{"formula": "rhombohedral AlCl3", "sg": "R-3", "case": "under 3 GPa pressure", "xc": "LDA", "remark": "without LO-TO splitting", "highest-frequency Γ mode without LO–TO splitting [cm-1]": 468}
{"formula": "tetragonal BeGaAlTe4", "sg": "I-4", "case": "(001)-plane biaxial strain: +1.6%", "xc": "PBEsol", "remark": "without LO-TO splitting", "highest-frequency Γ mode without LO–TO splitting [cm-1]": 454}
{"formula": "tetragonal Mg3BN3", "sg": "P4/mmm", "case": "under 10 GPa pressure", "xc": "PBEsol", "remark": "without LO-TO splitting", "highest-frequency Γ mode without LO–TO splitting [cm-1]": 1799}
{"formula": "K2BaSnI6", "sg": "R3", "case": "-1.6% uniaxial strain along [11-20]", "xc": "MACE-MPA-0 (machine-learned potential)", "remark": "without LO-TO splitting", "highest-frequency Γ mode without LO–TO splitting [cm-1]": 105}
{"formula": "orthorhombic Cu2TeS", "sg": "Cmc2_1", "xc": "r2SCAN", "remark": "without LO-TO splitting", "highest-frequency Γ mode without LO–TO splitting [cm-1]": 295}
{"formula": "rhombohedral HfCoGe2Si2", "sg": "R3m", "xc": "SevenNet-l3i5 (machine-learned potential)", "remark": "without LO-TO splitting", "highest-frequency Γ mode without LO–TO splitting [cm-1]": 409}
{"formula": "monoclinic Co2SbAsO2", "sg": "P2_1", "xc": "PBEsol", "remark": "without LO-TO splitting", "highest-frequency Γ mode without LO–TO splitting [cm-1]": 537}
{"formula": "hexagonal Y3LiAl3Ge2", "sg": "P-62m", "xc": "PBEsol", "remark": "without LO-TO splitting", "highest-frequency Γ mode without LO–TO splitting [cm-1]": 436}
{"formula": "hexagonal Mg4PtCuGe2", "sg": "P-6m2", "xc": "PBEsol", "remark": "without LO-TO splitting", "highest-frequency Γ mode without LO–TO splitting [cm-1]": 317}
{"formula": "trigonal Mn6N", "sg": "P-31m", "case": "under biaxial strain of +1.6% in the (0001) plane, other dimensions fixed", "xc": "SevenNet-l3i5 (machine-learned potential)", "remark": "without LO-TO splitting", "highest-frequency Γ mode without LO–TO splitting [cm-1]": 713}
{"formula": "monoclinic HfMo2TiN2", "sg": "Pm", "xc": "SevenNet-l3i5 (machine-learned potential)", "remark": "without LO-TO splitting", "highest-frequency Γ mode without LO–TO splitting [cm-1]": 533}
{"formula": "AlPt5P", "sg": "P4/mmm", "xc": "r2SCAN", "remark": "without LO-TO splitting", "highest-frequency Γ mode without LO–TO splitting [cm-1]": 352}
{"formula": "trigonal GaAlNP", "sg": "P3m1", "case": "under 1.5 GPa pressure", "xc": "r2SCAN", "remark": "without LO-TO splitting", "highest-frequency Γ mode without LO–TO splitting [cm-1]": 686}
{"formula": "CdHg4Se4Te", "sg": "I-4m2", "xc": "MACE-MPA-0 (machine-learned potential)", "remark": "without LO-TO splitting", "highest-frequency Γ mode without LO–TO splitting [cm-1]": 159}
{"formula": "infinite-layer CaCuO2", "case": "(100)-plane biaxial strain: +1%", "xc": "SOGGA", "remark": "without LO-TO splitting", "highest-frequency Γ mode without LO–TO splitting [cm-1]": 625, "experiment": "CaCuO2 (infinite-layer, P4/mmm): highest zone-centre phonon = 573 cm⁻¹ (film, 300 K, infrared reflectivity)"}
{"formula": "MgGa2Se4", "sg": "R-3m", "xc": "PET-OMAD-S+D3(BJ) (machine-learned potential)", "remark": "without LO-TO splitting", "highest-frequency Γ mode without LO–TO splitting [cm-1]": 322}